Formula; Space group; System; measured; Theory; Remark; Result
monoclinic Ga3Sb2P5; Cm; lattice fixed to that of Ga3Al2P5; -; r2SCAN+rVV10; doubtful: a control may not isolate what it is meant to, or may not be quite as described; calculated band gap 0.0 eV
orthorhombic TaTi2VSi4; Pmmm; -3.6% biaxial strain parallel to (001); -; PBE; -; "lattice constant a 3.399 Å; lattice constant b 4.268 Å; lattice constant c 7.768 Å; density 6.483 g/cm³; mean distance to the nearest neighbour 2.559 Å; shortest distance from Si to its first shell of neighbours 2.536 Å"
orthorhombic SiGe; Ama2; uniaxial [100] strain of +0.8%; -; PBEsol; -; "energy relative to the unstrained cell 0.613 meV/atom; uniaxial stress, positive in tension 1.122 GPa"
β-silicon carbide; -; -; shear modulus = 191 GPa (β), Young's modulus = 450 GPa (polycrystal, CVD, average of commercial grades), Poisson's ratio = 0.17 (β), Vickers hardness = 2500 kgf/mm² (β, pressureless-sintered dense commercial ceramic); GFN1-xTB (tight binding); -; "shear modulus (Hill average) 137.3 GPa; Young's modulus (Hill average) 336.7 GPa; energy relative to the wurtzite structure -40.90 meV/atom; Poisson's ratio (Hill average) 0.226; Vickers hardness (empirical estimate) 20.74 GPa"
orthorhombic barium chloride (BaCl2); Pnma; -2.25% biaxial strain parallel to (100); -; HSE06; -; calculated smallest direct gap 6.090 eV
monoclinic Sc2GeHfO7; Cm; -; -; HSEsol; -; calculated smallest direct gap 6.260 eV
rhombohedral BiGaS3; R3c; at p = 0.5 GPa; -; PBEsol; -; calculated smallest direct gap 0.941 eV
rhombohedral GaAl3O6; R3; -; -; r2SCAN; -; mean electron mass 0.40 m_e
triclinic In2Al2As3P; P1; -; -; r2SCAN; -; calculated band gap 1.4 eV
trigonal TiSnS4; P-3m1; +2.4% biaxial strain parallel to (0001); -; optB86b-vdW; -; mean electron mass 0.79 m_e
trigonal Li6VMn2F18; P321; -; -; PBE+U; -; net moment 0.3 μB/atom
In2GaAl3N6; P3m1; at 5 GPa; -; PBE; -; mean electron mass 0.18 m_e
GaAl3As3P; R3m; -; -; LDA; -; volume 22 Å³/atom
monoclinic MgZn5O6; Cm; -3.6% biaxial strain parallel to (001); -; PBE; -; calculated band gap 1.0 eV
cubic dititanium carbide; -; -3% biaxial strain parallel to (001); -; SevenNet-0 (machine-learned potential); -; volume 13 Å³/atom
hexagonal Ag3Cu2In; P-6m2; +3% biaxial strain parallel to (0001); -; PBE; -; "density of states within about 0.2 eV of the Fermi level 0.288 states/eV per atom; mean in-plane stress, positive in tension 3.242 GPa"
orthorhombic TaNb3C2N2; Pmm2; -; -; PBEsol; -; volume 11 Å³/atom
trigonal Zn4SSeTe2; P3m1; -; -; PBEsol; -; hole mass (harmonic mean over directions) 0.231 m_e
TiRuIrAl; P4mm; at 3 GPa; -; PBEsol; -; volume 14 Å³/atom
orthorhombic SnCSi2O8; Imm2; -; -; r2SCAN; -; "density 4.388 g/cm³; mean distance to the nearest neighbour 1.568 Å; lattice constant a 5.759 Å; lattice constant b 6.133 Å; lattice constant c 6.747 Å; mean distance from the C site to its 6 nearest neighbours 2.032 Å"
triclinic silver lead pyrophosphate (Ag2PbP2O7); P-1; -; a = 5.502, b = 7.008, c = 10.018 Å (diffraction, on the paper's own axes); PBEsol; -; "lattice constant a 5.285 Å; lattice constant b 6.824 Å; lattice constant c 10.26 Å; density 6.026 g/cm³; mean distance to the nearest neighbour 1.728 Å; shortest distance from O to its first shell of neighbours 1.513 Å"
orthorhombic barium zinc oxysulfide (BaZnOS); Cmcm; +1.2% biaxial strain parallel to (100); BaZnOS (Cmcm): a = 3.962, b = 12.854, c = 6.117 Å (240 K, diffraction, on the paper's own axes); PBEsol; -; "lattice constant a 3.891 Å; lattice constant b 12.93 Å; lattice constant c 6.136 Å; density 5.395 g/cm³; mean distance to the nearest neighbour 2.281 Å; shortest distance from S to its first shell of neighbours 2.306 Å"
In3P2As; P3m1; -1% biaxial strain in the (0001) plane; -; r2SCAN; -; volume 26 Å³/atom
rutile germanium dioxide; P4_2/mnm; relaxed from the Pnnm structure; band gap = 4.68 eV (rutile); GLLB-SC; -; calculated smallest direct gap 3.441 eV